Relaxed structures from a DFT study of Co on Nb's site in Nb2O5 (C2/c)

They can include metastable forms and reference structures, such as a clean host or a free molecule. Learned potentials proposed many of the starting structures, and made any amorphous part.

A periodic cell (CoNb47O120, charge -1, atomic moments summing to 0.9 μB), relaxed in r2SCAN:
168
Lattice="-12.7944 0 -0.0595 -3.5454 7.3394 -10.813 -3.5454 -7.3394 -10.813" pbc="T T T"
O -17.439 -0.313 -20.965
O -7.281 0.542 -20.261
O -10.205 -0.377 -19.632
O -12.761 0.288 -19.112
O -15.616 -0.287 -18.745
O -18.15 0.402 -18.385
O -11.753 -2.081 -18.26
Nb -9.954 -1.159 -17.607
Nb -6.366 -1.139 -17.628
O -8.162 -0.444 -17.601
Nb -16.346 1.274 -17.64
Nb -12.774 1.273 -17.578
O -14.568 2.003 -17.622
O -17.376 -2.062 -16.994
O -17.369 2.811 -16.969
O -10.981 0.364 -16.919
O -7.086 -2.705 -16.431
O -13.499 -0.273 -16.407
O -7.1 2.157 -16.433
O -9.951 -2.167 -16.076
O -16.369 0.288 -16.103
O -9.939 2.713 -16.046
O -12.468 -2.813 -15.562
O -6.08 -0.35 -15.56
O -12.477 2.109 -15.534
O -8.868 -4.433 -14.91
Nb -10.652 -3.707 -14.904
Nb -7.083 -3.696 -14.908
O -15.292 -1.989 -14.926
Nb -17.072 -1.258 -14.938
Nb -13.496 -1.288 -14.886
O -8.894 0.465 -14.88
Nb -10.69 1.19 -14.865
Nb -7.108 1.183 -14.89
O -15.282 2.91 -14.901
Nb -17.072 3.624 -14.928
Nb -13.509 3.672 -14.858
O -5.283 -2.806 -14.221
O -11.701 -0.371 -14.221
O -5.299 2.081 -14.217
O -11.673 4.53 -14.218
O -14.206 -4.661 -13.701
O -7.811 -2.173 -13.725
O -14.214 0.26 -13.727
O -7.813 2.73 -13.719
O -14.184 5.184 -13.665
O -17.048 -5.174 -13.397
O -10.654 -2.737 -13.358
O -17.062 -0.28 -13.398
O -17.063 4.601 -13.387
O -10.664 2.17 -13.333
O -6.767 -4.533 -12.847
O -13.199 -2.148 -12.833
O -6.793 0.353 -12.841
O -13.18 2.805 -12.839
O -6.784 5.251 -12.838
Nb -11.338 -6.089 -12.206
Nb -7.774 -6.075 -12.163
O -9.56 -5.343 -12.203
Nb -4.986 -3.64 -12.163
O -15.972 -2.96 -12.171
Nb -11.414 -1.223 -12.184
Nb -7.826 -1.193 -12.186
O -9.614 -0.489 -12.19
Nb -14.208 1.258 -12.201
Nb -4.993 1.259 -12.17
O -15.996 1.979 -12.217
Nb -11.392 3.734 -12.168
Nb -7.81 3.712 -12.179
O -9.594 4.436 -12.179
Nb -4.985 6.142 -12.172
Nb -14.21 -3.735 -12.116
Nb -14.228 6.242 -12.135
O -12.378 -4.559 -11.518
O -5.995 -2.09 -11.517
O -12.403 0.346 -11.529
O -6.004 2.806 -11.518
O -12.409 5.266 -11.521
O -8.511 -2.737 -11.02
O -14.922 -0.285 -11.042
O -8.524 2.16 -11.025
O -14.934 4.636 -11.032
O -8.504 7.068 -11.018
O -14.85 -5.277 -10.909
O -11.327 -7.045 -10.664
O -4.951 -4.625 -10.634
O -11.368 -2.194 -10.642
O -4.975 0.272 -10.638
O -11.373 2.728 -10.646
O -4.966 5.176 -10.626
O -13.896 2.08 -10.166
O -7.461 -5.26 -10.144
O -13.876 -2.81 -10.14
O -7.495 -0.368 -10.144
O -7.5 4.531 -10.139
Nb -5.495 -6.227 -9.469
O -10.287 -4.455 -9.486
Nb -8.479 -3.763 -9.503
Nb -12.076 -3.745 -9.482
O -3.903 -1.998 -9.457
Nb -14.91 -1.276 -9.509
Nb -5.692 -1.277 -9.472
O -10.302 0.454 -9.49
Nb -12.087 1.177 -9.495
Nb -8.513 1.174 -9.489
O -3.912 2.906 -9.47
Nb -14.918 3.624 -9.521
Nb -5.7 3.634 -9.465
O -10.324 5.418 -9.511
Nb -12.177 6.14 -9.506
Nb -8.537 6.083 -9.48
Co -14.791 -6.07 -9.346
O -13.113 -5.29 -8.873
O -6.706 -2.816 -8.821
O -13.105 -0.368 -8.842
O -6.715 2.079 -8.824
O -13.121 4.534 -8.842
O -2.747 -4.656 -8.347
O -9.226 -2.187 -8.324
O -2.833 0.277 -8.298
O -9.237 2.727 -8.332
O -2.859 5.174 -8.308
O -12.089 2.169 -7.964
O -5.649 -5.178 -7.946
O -12.085 -2.754 -7.945
O -5.684 -0.282 -7.944
O -5.684 4.596 -7.923
O -14.604 -2.09 -7.476
O -14.611 2.815 -7.476
O -8.203 -4.54 -7.438
O -8.204 0.357 -7.448
Nb -6.374 -3.674 -6.789
Nb -2.815 -3.67 -6.818
O -4.6 -2.925 -6.792
Nb -12.792 -1.192 -6.804
Nb -9.209 -1.208 -6.799
O -11.007 -0.477 -6.804
Nb -6.404 1.261 -6.779
Nb -2.828 1.267 -6.766
O -4.616 1.985 -6.778
Nb -12.804 3.727 -6.818
Nb -9.229 3.711 -6.797
O -11.013 4.438 -6.8
O -13.822 0.358 -6.158
O -7.414 -2.106 -6.124
O -7.427 2.805 -6.133
O -9.954 -2.71 -5.597
O -3.557 -0.274 -5.603
O -9.947 2.174 -5.626
O -12.796 -2.167 -5.261
O -12.808 2.734 -5.283
O -6.39 0.274 -5.246
O -2.528 -2.815 -4.744
O -8.909 -0.359 -4.74
O -2.521 2.086 -4.729
O -5.326 -1.992 -4.079
Nb -7.117 -1.277 -4.09
Nb -3.54 -1.27 -4.079
O -11.725 0.459 -4.118
Nb -13.512 1.18 -4.119
Nb -9.937 1.185 -4.09
O -1.736 -0.368 -3.408
O -8.126 2.088 -3.437
O -4.233 0.267 -2.883
O -7.091 -0.286 -2.552
O -9.612 0.369 -2.049
O -12.468 -0.435 -1.442
O -2.415 0.362 -0.679

A periodic cell (CoNb47O120, charge +1, atomic moments summing to 2.7 μB), relaxed in r2SCAN with forces of up to 0.14 eV/Å left:
168
Lattice="-12.7944 0 -0.0595 -3.5454 7.3394 -10.813 -3.5454 -7.3394 -10.813" pbc="T T T"
O -17.514 -0.214 -20.898
O -7.282 0.513 -20.2
O -10.193 -0.375 -19.634
O -12.747 0.302 -19.153
O -15.594 -0.294 -18.748
O -18.149 0.409 -18.384
O -11.732 -2.078 -18.241
Nb -9.938 -1.18 -17.574
Nb -6.366 -1.156 -17.603
O -8.153 -0.447 -17.578
Nb -16.317 1.269 -17.636
Nb -12.752 1.282 -17.618
O -14.548 2.013 -17.638
O -17.373 -2.071 -16.986
O -17.361 2.801 -16.971
O -10.97 0.359 -16.933
O -13.504 -0.267 -16.476
O -7.09 -2.711 -16.425
O -7.098 2.159 -16.427
O -16.352 0.276 -16.107
O -9.937 2.72 -16.057
O -9.932 -2.164 -16.038
O -12.457 -2.788 -15.556
O -6.063 -0.35 -15.555
O -12.466 2.086 -15.563
O -8.874 -4.42 -14.875
Nb -10.658 -3.706 -14.885
Nb -7.08 -3.697 -14.897
O -15.269 -1.977 -14.922
Nb -17.058 -1.257 -14.927
Nb -13.487 -1.238 -14.942
O -8.877 0.461 -14.873
Nb -10.656 1.195 -14.883
Nb -7.088 1.185 -14.887
O -15.275 2.896 -14.928
Nb -17.059 3.624 -14.933
Nb -13.489 3.62 -14.915
O -5.274 -2.808 -14.212
O -11.682 -0.359 -14.225
O -5.291 2.087 -14.216
O -11.7 4.542 -14.23
O -14.199 0.295 -13.766
O -14.243 5.173 -13.759
O -14.23 -4.66 -13.667
O -7.795 -2.158 -13.724
O -7.81 2.728 -13.719
O -17.05 -5.179 -13.39
O -10.666 -2.713 -13.351
O -17.045 -0.275 -13.393
O -10.671 2.181 -13.352
O -17.051 4.609 -13.396
O -13.201 -2.07 -12.888
O -13.189 2.823 -12.861
O -6.767 -4.529 -12.837
O -6.77 0.357 -12.838
O -6.775 5.248 -12.841
Nb -11.36 -6.096 -12.21
Nb -7.764 -6.072 -12.163
O -9.588 -5.379 -12.153
Nb -14.134 -3.563 -12.206
Nb -4.968 -3.642 -12.164
O -15.964 -2.962 -12.165
Nb -11.335 -1.152 -12.197
Nb -7.775 -1.193 -12.179
O -9.57 -0.445 -12.16
Nb -14.198 1.263 -12.221
Nb -4.977 1.269 -12.163
O -15.979 1.991 -12.222
Nb -11.394 3.735 -12.186
Nb -7.806 3.709 -12.184
O -9.598 4.43 -12.185
Nb -4.976 6.144 -12.17
Nb -14.231 6.158 -12.242
O -12.387 0.37 -11.551
O -12.456 -4.572 -11.523
O -5.984 -2.094 -11.512
O -5.996 2.806 -11.514
O -12.423 5.284 -11.504
O -14.901 -0.293 -11.058
O -8.508 -2.727 -11.028
O -8.515 2.174 -11.012
O -14.913 4.701 -10.996
O -8.503 7.053 -11.019
O -14.912 -5.304 -10.773
O -11.42 -2.188 -10.686
O -11.376 2.738 -10.66
O -11.488 -7.065 -10.637
O -4.911 -4.644 -10.631
O -4.961 0.277 -10.632
O -4.955 5.173 -10.627
O -13.926 -2.862 -10.167
O -13.891 2.091 -10.179
O -7.448 -5.25 -10.138
O -7.479 -0.359 -10.135
O -7.47 4.531 -10.139
Nb -5.503 -6.197 -9.458
O -10.294 -4.434 -9.504
Nb -12.081 -3.733 -9.5
Nb -8.477 -3.745 -9.507
O -3.898 -1.992 -9.458
Nb -14.915 -1.267 -9.514
Nb -5.685 -1.257 -9.458
O -10.298 0.464 -9.493
Nb -12.081 1.181 -9.5
Nb -8.504 1.182 -9.481
O -3.894 2.9 -9.477
Nb -14.907 3.618 -9.508
Nb -5.684 3.628 -9.46
O -10.245 5.351 -9.45
Nb -12.001 6.042 -9.46
Nb -8.43 6.104 -9.472
Co -14.822 -6.091 -9.302
O -13.131 -5.289 -8.852
O -13.105 -0.368 -8.862
O -6.7 -2.807 -8.819
O -6.705 2.084 -8.812
O -13.105 4.547 -8.847
O -2.777 -4.675 -8.321
O -9.22 -2.173 -8.332
O -2.831 0.276 -8.303
O -9.226 2.722 -8.313
O -2.85 5.174 -8.295
O -12.086 -2.741 -7.972
O -12.091 2.173 -7.968
O -5.651 -5.172 -7.942
O -5.674 -0.28 -7.921
O -5.675 4.604 -7.921
O -14.598 -2.098 -7.49
O -14.606 2.819 -7.489
O -8.189 -4.524 -7.447
O -8.195 0.362 -7.441
Nb -2.807 -3.66 -6.792
Nb -6.376 -3.64 -6.787
O -4.591 -2.92 -6.79
Nb -12.791 -1.184 -6.811
Nb -9.214 -1.197 -6.804
O -11.007 -0.47 -6.81
Nb -6.404 1.265 -6.763
Nb -2.828 1.265 -6.767
O -4.613 1.987 -6.769
Nb -12.796 3.716 -6.798
Nb -9.221 3.719 -6.787
O -11.011 4.442 -6.799
O -13.821 0.36 -6.164
O -7.411 -2.09 -6.113
O -7.425 2.81 -6.105
O -9.943 -2.725 -5.628
O -3.553 -0.273 -5.601
O -9.952 2.202 -5.598
O -12.793 -2.171 -5.278
O -12.798 2.732 -5.268
O -6.394 0.286 -5.224
O -2.523 -2.817 -4.756
O -8.917 -0.346 -4.737
O -2.518 2.09 -4.731
O -5.331 -1.984 -4.069
Nb -7.118 -1.27 -4.086
Nb -3.536 -1.271 -4.077
O -11.733 0.454 -4.122
Nb -13.518 1.176 -4.114
Nb -9.951 1.184 -4.086
O -1.741 -0.371 -3.41
O -8.143 2.091 -3.388
O -4.233 0.275 -2.882
O -7.12 -0.292 -2.528
O -9.651 0.354 -2.043
O -12.459 -0.43 -1.426
O -2.424 0.36 -0.671

A periodic cell (CoNb47O120, charge +6, atomic moments summing to 1.8 μB), relaxed in r2SCAN with forces of up to 0.11 eV/Å left:
168
Lattice="-12.7944 0 -0.0595 -3.5454 7.3394 -10.813 -3.5454 -7.3394 -10.813" pbc="T T T"
O -17.553 -0.379 -20.862
O -7.417 0.346 -20.39
Co -18.844 -0.288 -19.844
O -10.236 -0.352 -19.638
O -12.767 0.312 -19.175
O -15.751 -0.223 -18.835
O -18.301 0.267 -18.325
O -11.724 -2.078 -18.244
Nb -9.966 -1.209 -17.562
O -8.141 -0.5 -17.565
Nb -16.294 1.245 -17.601
Nb -12.733 1.287 -17.644
O -14.57 1.999 -17.622
Nb -6.514 -1.364 -17.102
O -10.966 0.375 -16.953
O -17.375 2.772 -16.955
O -17.382 -2.105 -16.917
O -13.502 -0.259 -16.532
O -7.064 2.122 -16.497
O -7.193 -2.922 -16.385
O -16.357 0.246 -16.089
O -9.902 2.771 -16.071
O -9.912 -2.167 -16.019
O -12.435 -2.773 -15.559
O -12.426 2.092 -15.593
O -6.09 -0.38 -15.492
Nb -13.453 -1.204 -14.986
Nb -10.677 -3.693 -14.865
O -15.21 -2.01 -14.863
Nb -16.981 -1.309 -14.865
O -8.837 0.486 -14.899
Nb -10.599 1.25 -14.933
O -15.203 2.873 -14.9
Nb -16.936 3.623 -14.891
Nb -13.41 3.637 -14.945
O -8.884 -4.474 -14.806
Nb -7.097 1.328 -14.848
Nb -7.102 -3.878 -14.679
O -11.638 -0.331 -14.261
O -5.251 -2.827 -14.172
O -5.254 2.109 -14.229
O -11.689 4.572 -14.23
O -14.171 0.327 -13.828
O -7.805 2.793 -13.75
O -14.257 5.177 -13.825
O -7.761 -2.16 -13.74
O -14.209 -4.644 -13.648
O -17.048 -5.175 -13.377
O -17.011 -0.277 -13.371
O -10.632 2.197 -13.37
O -17.027 4.629 -13.38
O -10.644 -2.685 -13.345
O -13.137 -1.995 -12.941
O -6.738 0.386 -12.864
O -13.153 2.845 -12.87
O -6.787 -4.544 -12.773
O -6.779 5.286 -12.83
Nb -14.042 -3.456 -12.259
Nb -11.243 -1.009 -12.312
Nb -14.188 1.279 -12.278
Nb -14.224 6.1 -12.287
Nb -11.412 -6.094 -12.175
Nb -7.687 -1.18 -12.208
O -9.493 -0.379 -12.192
Nb -4.948 1.296 -12.166
O -15.958 2.027 -12.236
Nb -11.367 3.714 -12.194
Nb -7.796 3.758 -12.159
O -9.579 4.459 -12.175
Nb -4.966 6.172 -12.161
Nb -7.86 -6.103 -12.1
O -9.631 -5.35 -12.105
Nb -4.888 -3.637 -12.145
O -15.908 -2.976 -12.117
O -12.348 0.415 -11.58
O -12.521 -4.564 -11.474
O -5.957 -2.104 -11.523
O -5.974 2.833 -11.517
O -12.4 5.291 -11.477
O -14.884 -0.259 -11.108
O -8.506 -2.702 -11.037
O -8.493 2.188 -11.031
O -14.893 4.661 -11.011
O -8.542 7.04 -11.014
O -11.331 -2.059 -10.722
O -11.354 2.75 -10.652
O -11.481 -7.07 -10.613
O -4.865 -4.671 -10.615
O -4.947 0.309 -10.63
O -4.941 5.19 -10.622
O -13.889 -2.784 -10.221
O -13.878 2.078 -10.216
O -7.479 -5.24 -10.111
O -7.45 -0.352 -10.147
O -7.464 4.538 -10.146
Nb -11.972 -3.468 -9.615
Nb -14.917 -1.205 -9.55
Nb -5.778 -6.066 -9.49
O -10.302 -4.405 -9.5
Nb -8.525 -3.599 -9.464
O -3.876 -1.966 -9.498
Nb -5.659 -1.217 -9.46
O -10.259 0.465 -9.479
Nb -12.023 1.167 -9.51
Nb -8.457 1.204 -9.5
Nb -14.82 3.557 -9.533
Nb -5.641 3.634 -9.466
Nb -11.961 6.006 -9.506
Nb -8.428 6.071 -9.45
O -3.846 2.956 -9.422
O -10.237 5.303 -9.393
O -14.589 -5.081 -9.322
O -13.084 -0.353 -8.862
O -13.262 -5.054 -8.779
O -6.685 -2.799 -8.831
O -6.685 2.1 -8.814
O -13.126 4.566 -8.834
O -15.512 -4.597 -8.555
O -9.223 -2.115 -8.33
O -2.804 0.314 -8.314
O -9.217 2.725 -8.318
O -2.777 5.479 -8.349
O -12.03 -2.662 -7.986
O -12.115 2.187 -7.989
O -5.64 -5.19 -7.926
O -5.657 -0.277 -7.907
O -5.655 4.635 -7.937
O -14.594 -2.111 -7.521
O -14.648 2.902 -7.487
O -8.149 -4.503 -7.45
O -8.178 0.382 -7.433
O -4.523 -2.983 -6.878
Nb -6.393 -3.574 -6.792
Nb -12.765 -1.145 -6.816
Nb -9.21 -1.128 -6.766
O -10.997 -0.416 -6.774
Nb -6.392 1.282 -6.755
Nb -2.818 1.288 -6.769
O -4.599 1.987 -6.76
Nb -12.772 3.703 -6.79
Nb -9.223 3.691 -6.783
O -11.011 4.454 -6.785
Nb -2.742 -3.466 -6.481
O -13.815 0.374 -6.164
O -7.385 -2.051 -6.122
O -7.419 2.822 -6.092
O -9.908 -2.716 -5.66
O -3.539 -0.277 -5.613
O -9.95 2.205 -5.589
O -12.829 -2.192 -5.306
O -12.787 2.713 -5.262
O -6.382 0.311 -5.207
O -2.549 -2.785 -4.704
O -8.903 -0.328 -4.735
O -2.523 2.058 -4.695
O -5.324 -1.966 -4.074
Nb -7.101 -1.217 -4.057
O -11.709 0.434 -4.096
Nb -13.474 1.171 -4.1
Nb -9.946 1.207 -4.06
Nb -3.588 -1.127 -4.005
O -1.745 -0.354 -3.397
O -8.147 2.111 -3.352
O -4.313 0.354 -2.91
O -7.108 -0.259 -2.492
O -9.644 0.333 -2.019
O -12.427 -0.436 -1.415
O -2.475 0.363 -0.705

A periodic cell (CoNb47O120, charge +5, atomic moments summing to 2.8 μB), relaxed in r2SCAN with forces of up to 0.11 eV/Å left:
168
Lattice="-12.7944 0 -0.0595 -3.5454 7.3394 -10.813 -3.5454 -7.3394 -10.813" pbc="T T T"
O -17.43 -0.417 -20.869
O -7.501 0.347 -20.294
Co -18.801 -0.255 -19.913
O -10.254 -0.347 -19.629
O -12.77 0.311 -19.173
O -15.659 -0.246 -18.804
O -18.223 0.256 -18.323
O -11.729 -2.078 -18.248
Nb -9.968 -1.195 -17.564
Nb -16.327 1.216 -17.604
Nb -12.762 1.295 -17.647
O -14.593 1.993 -17.642
O -8.145 -0.481 -17.54
Nb -6.487 -1.329 -17.193
O -17.38 2.767 -16.951
O -17.354 -2.112 -16.906
O -10.967 0.381 -16.95
O -13.497 -0.255 -16.525
O -7.068 2.125 -16.501
O -7.144 -2.886 -16.405
O -16.333 0.249 -16.078
O -9.897 2.778 -16.065
O -9.914 -2.162 -16.026
O -12.432 -2.775 -15.555
O -12.431 2.097 -15.594
O -6.062 -0.364 -15.532
Nb -13.454 -1.204 -14.98
Nb -10.676 -3.691 -14.865
O -15.212 -2.007 -14.862
Nb -16.99 -1.314 -14.873
O -8.832 0.488 -14.899
Nb -10.599 1.248 -14.941
Nb -7.083 1.307 -14.865
O -15.2 2.887 -14.893
Nb -16.936 3.622 -14.891
Nb -13.402 3.645 -14.934
O -8.874 -4.464 -14.836
Nb -7.097 -3.855 -14.723
O -11.63 -0.337 -14.256
O -5.248 -2.828 -14.177
O -5.248 2.108 -14.233
O -11.67 4.566 -14.234
O -7.758 -2.152 -13.751
O -14.158 0.329 -13.818
O -7.783 2.784 -13.758
O -14.23 5.18 -13.792
O -14.2 -4.653 -13.646
O -17.041 -5.19 -13.369
O -17.016 -0.279 -13.378
O -10.628 2.193 -13.378
O -17.024 4.637 -13.386
O -10.635 -2.688 -13.341
O -13.136 -2.003 -12.939
O -6.731 0.38 -12.865
O -13.143 2.842 -12.865
O -6.782 -4.535 -12.797
O -6.772 5.287 -12.841
Nb -14.037 -3.468 -12.258
Nb -11.235 -1.009 -12.312
Nb -14.176 1.288 -12.268
Nb -14.197 6.109 -12.253
Nb -11.398 -6.105 -12.163
Nb -7.677 -1.187 -12.208
O -9.486 -0.383 -12.18
Nb -4.941 1.289 -12.166
O -15.953 2.024 -12.236
Nb -11.349 3.715 -12.187
Nb -7.775 3.75 -12.171
O -9.559 4.45 -12.191
Nb -4.955 6.183 -12.162
Nb -7.852 -6.081 -12.102
O -9.623 -5.337 -12.133
Nb -4.894 -3.649 -12.149
O -15.905 -3 -12.115
O -12.343 0.41 -11.575
O -12.518 -4.575 -11.466
O -5.953 -2.101 -11.524
O -5.966 2.83 -11.521
O -12.374 5.278 -11.498
O -14.879 -0.267 -11.109
O -8.507 -2.704 -11.04
O -8.487 2.184 -11.037
O -14.883 4.643 -11.016
O -8.539 7.045 -11.028
O -11.336 -2.072 -10.722
O -11.412 -7.076 -10.615
O -4.896 -4.66 -10.614
O -4.936 0.307 -10.628
O -11.342 2.742 -10.648
O -4.945 5.186 -10.635
O -13.894 -2.8 -10.214
O -13.874 2.083 -10.202
O -7.459 4.542 -10.155
O -7.491 -5.239 -10.129
O -7.441 -0.351 -10.143
Nb -11.973 -3.478 -9.614
Nb -14.908 -1.208 -9.55
Nb -5.753 -6.093 -9.476
O -10.303 -4.411 -9.511
Nb -8.516 -3.621 -9.476
O -3.87 -1.971 -9.489
Nb -5.654 -1.222 -9.455
O -10.253 0.461 -9.472
Nb -12.018 1.17 -9.5
Nb -8.452 1.204 -9.505
Nb -14.816 3.576 -9.52
Nb -5.638 3.643 -9.466
Nb -11.969 6.01 -9.478
Nb -8.442 6.072 -9.467
O -3.84 2.967 -9.408
O -10.226 5.297 -9.426
O -14.59 -5.125 -9.313
O -13.08 -0.362 -8.859
O -13.259 -5.065 -8.779
O -6.682 -2.798 -8.831
O -6.676 2.101 -8.813
O -13.091 4.54 -8.823
O -15.501 -4.584 -8.572
O -2.763 5.484 -8.373
O -9.219 -2.127 -8.327
O -2.797 0.314 -8.311
O -9.212 2.721 -8.32
O -12.035 -2.669 -7.985
O -12.1 2.17 -7.972
O -5.651 -5.183 -7.92
O -5.646 -0.279 -7.903
O -5.653 4.645 -7.939
O -14.591 -2.109 -7.512
O -14.636 2.897 -7.475
O -8.16 -4.502 -7.446
O -8.168 0.379 -7.431
O -4.521 -2.985 -6.879
Nb -6.393 -3.584 -6.797
Nb -12.757 -1.15 -6.815
Nb -9.197 -1.135 -6.773
O -10.99 -0.424 -6.769
Nb -6.383 1.284 -6.756
Nb -2.81 1.286 -6.766
O -4.589 1.99 -6.758
Nb -12.767 3.704 -6.78
Nb -9.213 3.694 -6.788
O -11.001 4.45 -6.784
Nb -2.74 -3.463 -6.477
O -13.806 0.368 -6.16
O -7.379 -2.053 -6.122
O -7.408 2.824 -6.1
O -9.909 -2.712 -5.652
O -3.527 -0.279 -5.611
O -9.938 2.194 -5.588
O -12.82 -2.195 -5.304
O -12.77 2.703 -5.253
O -6.371 0.309 -5.209
O -2.545 -2.786 -4.705
O -8.894 -0.339 -4.732
O -2.514 2.059 -4.697
O -5.31 -1.969 -4.081
Nb -7.091 -1.221 -4.063
O -11.699 0.422 -4.079
Nb -13.461 1.169 -4.101
Nb -9.931 1.199 -4.062
Nb -3.583 -1.12 -3.997
O -1.73 -0.358 -3.399
O -8.138 2.111 -3.367
O -4.302 0.357 -2.912
O -7.098 -0.261 -2.501
O -9.623 0.341 -2.015
O -12.408 -0.439 -1.371
O -2.472 0.363 -0.711

A periodic cell (CoNb47O120, charge +5, atomic moments summing to 2.7 μB), relaxed in r2SCAN with forces of up to 0.11 eV/Å left:
168
Lattice="-12.7944 0 -0.0595 -3.5454 7.3394 -10.813 -3.5454 -7.3394 -10.813" pbc="T T T"
O -7.382 0.382 -20.061
O -10.216 -0.419 -19.581
O -12.765 0.254 -19.182
O -15.712 -0.274 -18.832
O -18.268 0.457 -18.302
O -11.738 -2.11 -18.242
Nb -12.767 1.244 -17.655
Nb -16.328 1.26 -17.655
O -14.569 1.986 -17.727
Nb -6.431 -1.234 -17.569
Nb -9.958 -1.254 -17.509
O -8.194 -0.479 -17.531
O -17.378 2.783 -17.05
O -17.369 -2.052 -17.002
O -10.984 0.327 -16.941
O -13.526 -0.284 -16.521
O -7.12 -2.755 -16.421
O -7.114 2.19 -16.386
O -16.263 0.339 -16.085
O -9.929 2.709 -16.096
O -9.916 -2.196 -15.96
O -12.461 -2.803 -15.551
O -6.042 -0.357 -15.565
O -12.461 2.05 -15.612
Nb -17.009 -1.152 -15.008
Nb -13.504 -1.236 -14.976
O -15.247 2.855 -14.952
Nb -13.454 3.586 -14.974
O -8.927 -4.495 -14.885
Nb -7.179 -3.788 -14.911
Nb -10.724 -3.728 -14.859
O -15.269 -1.992 -14.947
O -8.867 0.444 -14.872
Nb -10.617 1.218 -14.942
Nb -7.079 1.181 -14.877
Nb -17 3.605 -14.908
O -5.219 -2.817 -14.274
O -11.657 -0.375 -14.249
O -5.269 2.08 -14.225
O -11.723 4.548 -14.243
O -14.306 5.169 -13.896
O -14.173 0.289 -13.791
O -7.723 -2.219 -13.711
O -7.794 2.713 -13.709
O -14.233 -4.693 -13.649
O -17.022 -5.212 -13.382
O -17.034 -0.288 -13.416
O -10.675 2.186 -13.389
O -17.002 4.598 -13.379
O -10.674 -2.748 -13.314
O -13.185 -2.072 -12.923
O -13.198 2.841 -12.882
O -6.729 -4.546 -12.849
O -6.744 0.322 -12.841
O -6.756 5.259 -12.81
Nb -4.934 -3.498 -12.512
Nb -14.217 6.061 -12.357
Nb -11.289 -1.047 -12.332
Nb -11.362 -6.143 -12.203
Nb -14.116 -3.53 -12.247
O -15.975 -2.909 -12.235
Nb -7.74 -1.218 -12.179
O -9.527 -0.426 -12.21
Nb -14.199 1.275 -12.246
Nb -4.973 1.275 -12.163
O -15.976 1.991 -12.245
Nb -11.383 3.715 -12.214
Nb -7.799 3.707 -12.184
O -9.597 4.432 -12.18
Nb -4.936 6.134 -12.158
Nb -7.766 -6.056 -12.131
O -9.58 -5.399 -12.138
O -12.367 0.375 -11.595
O -12.493 -4.596 -11.526
O -5.945 -2.191 -11.502
O -5.984 2.802 -11.509
O -12.436 5.311 -11.479
O -8.514 -2.753 -11.051
O -14.893 -0.3 -11.092
O -8.502 2.168 -11.019
O -14.878 4.721 -10.998
O -8.424 7.062 -10.972
O -15.761 -5.02 -10.652
O -4.258 -4.802 -10.66
O -11.366 -2.087 -10.701
O -4.949 0.252 -10.65
O -11.382 2.736 -10.684
O -11.396 -7.128 -10.649
O -4.96 5.183 -10.607
O -7.291 -5.19 -10.169
O -13.952 -2.897 -10.213
O -7.467 -0.396 -10.171
O -13.886 2.083 -10.204
O -7.463 4.507 -10.129
O -13.766 -6.534 -9.905
Nb -11.991 -3.543 -9.702
O -10.291 -4.455 -9.559
Nb -8.497 -3.706 -9.497
O -3.889 -2.019 -9.48
Nb -14.923 -1.254 -9.544
Nb -5.662 -1.252 -9.459
O -10.291 0.462 -9.524
Nb -12.079 1.177 -9.505
Nb -8.495 1.162 -9.501
O -3.877 2.893 -9.491
Nb -14.893 3.614 -9.522
Nb -11.93 5.971 -9.493
Nb -8.444 6.03 -9.462
Nb -5.679 -6.295 -9.438
Nb -5.664 3.607 -9.445
O -10.232 5.232 -9.415
O -13.35 -5.457 -9.081
Co -15.233 -5.96 -8.994
O -13.097 -0.397 -8.886
O -13.099 4.554 -8.869
O -6.703 -2.804 -8.826
O -6.699 2.067 -8.816
O -9.221 -2.191 -8.362
O -2.831 0.266 -8.319
O -9.227 2.689 -8.322
O -2.844 5.157 -8.297
O -3.064 -4.603 -8.143
O -5.641 -5.147 -8.018
O -12.176 -2.834 -8.033
O -12.09 2.164 -7.98
O -5.659 -0.281 -7.928
O -5.675 4.579 -7.899
O -8.177 -4.563 -7.486
O -14.631 -2.087 -7.496
O -8.19 0.336 -7.457
O -14.601 2.806 -7.5
O -11.017 -0.51 -6.857
Nb -6.416 -3.628 -6.823
O -4.631 -2.85 -6.755
Nb -12.802 -1.217 -6.84
Nb -9.223 -1.194 -6.815
Nb -6.401 1.262 -6.767
Nb -2.822 1.251 -6.778
O -4.603 1.97 -6.761
Nb -12.805 3.708 -6.797
Nb -9.238 3.672 -6.798
O -11.022 4.425 -6.811
Nb -2.857 -3.477 -6.566
O -13.81 0.329 -6.166
O -7.419 -2.11 -6.126
O -7.439 2.789 -6.098
O -9.93 -2.767 -5.688
O -3.533 -0.292 -5.582
O -9.966 2.176 -5.595
O -12.81 -2.22 -5.314
O -12.808 2.718 -5.269
O -6.397 0.259 -5.238
O -8.926 -0.369 -4.768
O -2.521 -2.817 -4.689
O -2.525 2.07 -4.721
Nb -7.109 -1.27 -4.096
O -11.73 0.413 -4.117
Nb -13.5 1.145 -4.131
Nb -9.952 1.157 -4.086
O -5.327 -1.992 -4.045
Nb -3.563 -1.208 -4.008
O -1.724 -0.378 -3.386
O -8.165 2.056 -3.371
O -4.248 0.296 -2.864
O -7.108 -0.295 -2.532
O -9.637 0.297 -2.031
O -12.404 -0.449 -1.364
O -2.352 0.413 -0.661
